Compound & Symmetry & System & Method & Result & measured \\
\hline
SnSi2P3 & P4/m, no. 83 & - & HSE06 & theoretical direct gap Eg^dir 1.75 eV & - \\
Rh2Pd2HgGa3 & P4/mmm, no. 123 & - & r²SCAN & theoretical electronic band gap 0.0 eV & - \\
Zr3Al(221) & Pm-3n, no. 223 & - & r²SCAN & E_vac − EF 3.6 eV & - \\
Sr9In2As6Te3 & Aem2, no. 39 & neutral v(Te), Te-rich & r²SCAN+rVV10 & E_form 4.3 eV & - \\
Hf2NiRuSb2 & I-42d, no. 122 & - & r²SCAN & volume per atom 20 A^3/atom & - \\
KSc3O5(001) & Pnma, no. 62 & - & r²SCAN+rVV10 & valence band maximum below the vacuum level 5.7 eV & - \\
Mg6Ta10C15 & Im-3m, no. 229 & H(i) & r²SCAN & binding energy for single-H insertion 1.40 eV; volume change on inserting one H atom -1.0 Å^3; net cell magnetic moment change ΔM for one added H atom -0.97 μB & - \\
silver gallium telluride & I-42d, no. 122 & - & G0W0 from r²SCAN (with r²SCAN's spin-orbit coupling added) & theoretical difference between the direct and fundamental band gaps (G0W0+SOC) 0.00 eV & - \\
ZnV3O8 & C2/m, no. 12 & - & r²SCAN+U & volume per atom 12 A^3/atom & ZnV3O8 (Iba2): volume = 12.44 Å³/atom (diffraction) \\
ZrNbN2(111) & P4/nmm, no. 129 & - & r²SCAN & E_vac − EF 2.4 eV & - \\
Sr3Mg3Al8(012) & Immm, no. 71 & - & r²SCAN & surface formation energy 0.8 J m⁻² & - \\
ZnO & P6cc & - & HSE06 & magnetic moment per atom 0.0 μB per atom & ZnO (P63mc): saturation moment per atom = 0.0045 μB (298 K, defect-induced, 480 nm sputtered oxygen-tuned film; thicker films diamagnetic, SQUID magnetometry) \\
LaNi2GeSb & P4/nmm, no. 129 & - & r²SCAN & magnetic moment per atom 0.0 μB per atom & - \\
PdAg2 & C2/m, no. 12 & dilute solid solution of selenium & r²SCAN & Ag-site substitutional solution enthalpy of Se -0.02 eV; heat of solution of selenium on the silver sublattice at the solubility limit 0.69 eV; change in supercell volume on replacing one silver atom with selenium 4.4 Å^3; Se–vacancy binding energy for Se on the Ag site 0.25 eV & - \\
Bi2Ti5Sn17O48 & C2 & - & r²SCANh & mass density 6.69 g cm⁻³ & - \\
Ca15LaHf15AsO48 & P1, no. 1 & - & r²SCAN & formation energy per atom -3.6 eV atom⁻¹ & - \\
Pt3Hg2Ga & P6/mmm, no. 191 & - & r²SCAN & shear modulus G 44 GPa; Young's modulus of elasticity 120 GPa & - \\
bismuth antimonide & R3m, no. 160 & - & r²SCAN+D4 & mass density 8.21 g cm⁻³; formation energy with respect to competing phases -9 meV atom⁻¹; density of states at the Fermi level 0.02 per eV per atom & BiSb (R-3m): density = 8.392 g/cm³ (284.15 K, specific gravity of Bi-Sb alloy) \\
In4HfSe2S6 & R3m & - & HSE06 & theoretical electronic band gap 1.7 eV & - \\
apatite-type Dy5Si3O12N & - & - & PBEsol, with faces that a learned potential relaxed and DFT didn't & formation energy of a 5 nm nanoparticle from MLIP-relaxed slabs (no DFT relaxation) -3.071 eV atom⁻¹ & - \\
ordered Ga1.5Al0.5O3(010) & Pna21, no. 33 & - & HSE06, as a correction to r²SCAN+rVV10 & ionisation potential at the HSE06 level 9.10 eV; electron affinity χ calculated with HSE06 4.26 eV & - \\
Ru2B & P63/mmc, no. 194 & - & r²SCAN & compression modulus 319 GPa & - \\
Ti5AlGeSi8 & I41/a & - & r²SCAN & compression modulus 134 GPa & - \\
Ba3Nb2O7(O2) & Cm, no. 8 & - & r²SCAN & volume per atom 16 A^3/atom & - \\